NbAs (space group I4_1md, No. 109) by GGA-PBE => volume per atom 18.0 Å³/atom [experiment: volume = 17.39 Å³/atom (diffraction)]
zinc-blende ZnSe by rev-vdW-DF2 => VRH shear modulus G 25.74 GPa, Hill Young's modulus E_H 67.40 GPa, Poisson's ratio ν_H in the Hill approximation 0.309, isotropic aggregate V_P 4.278 km/s, speed of sound (shear waves, polycrystal) 2.248 km/s [experiment: shear modulus = 29 GPa (polycrystal, 298 K), Young's modulus = 67.2 GPa (polycrystal, 298 K, chemical vapour deposited), Poisson's ratio = 0.28 (sphalerite, CVD material), longitudinal speed of sound = 4.27 km/s (298 K), transverse speed of sound = 2.46 km/s]
NbP2 (space group I4/mmm), on the lattice of NbAs2 by GGA-PBEsol => elastic Debye temperature θ_D 455.4 K
CsBiF4 (space group R-3m, No. 166) by LDA => elastic Debye temperature θ_D 239.9 K
tetragonal PtS, [110]–[001] shear strain: +1.8% by GFN1-xTB (tight binding) (remark: doubtful: it relaxed to a cell whose proportions differ from the given one's by over 8%) => min. optical phonon freq. at Γ (imag. as negative) 75.96 cm⁻¹
HfTiCN (space group R3m, No. 160) by GGA-PBEsol => heat of formation -1.47 eV atom⁻¹
MgTe3 (space group P-421m) by HSE06@PBE => theoretical VBM–CBM gap 0.95 eV
Ba2Sn (space group Pnma, No. 62), [001] axis strained uniaxially by +1.5% by MACE-MPA-0 (machine-learned potential) => volume per atom 43.6 Å³/atom
WMoTe4 (space group P-6m2, No. 187), [1-100]–[0001] shear strain: +2.4% by rev-vdW-DF2 => average distance from each atom to its closest neighbor 2.731 Å, shortest Mo nearest-neighbour distance 2.728 Å, longest Mo bond length in the first coordination shell 2.734 Å
TiSiO4 (space group Pmc2_1, No. 26) by GGA-PBE => total (electronic + ionic) dielectric constant 5.3 [experiment: Ti0.5Si0.5O2 (alloy): static permittivity = 23 (sol-gel film calcined at 600 C, 0.5 kHz to 13 MHz, approximate)]
Ag4AsF (space group R-3m) by PBE+D3 (remark: doubtful: it includes the strain energy of another functional's geometry) => heat of formation -0.22 eV atom⁻¹
MoIrSiGe (space group Pmm2, No. 25) by r²SCAN => near-Fermi-level density of states (DOS, window half-width ≈ 0.4 eV) 0.506 states/eV per atom
PrNi2B2C (space group I4/mmm), +2.4% biaxial strain in the (110) plane, other dimensions held by GGA-PBEsol => mean in-plane stress σ_∥ (positive = tensile) 9.151 GPa
AgAl3 (space group P4/mmm, No. 123) by PW91 (remark: doubtful) => average Fermi velocity 9.181 10⁵ m/s
Ag2PdSn (space group P3m1, No. 156) by PET-OMat-S (machine-learned potential) => C44 21.08 GPa, Poisson's ratio ν_H in the Hill approximation 0.408, isotropic aggregate V_P 3.192 km/s, speed of sound (shear waves, polycrystal) 1.258 km/s, elastic Debye temperature θ_D 158.5 K
Sr2HfNbO6 (space group P4/mmm, No. 123) by BLYP => volume per atom 14.3 Å³/atom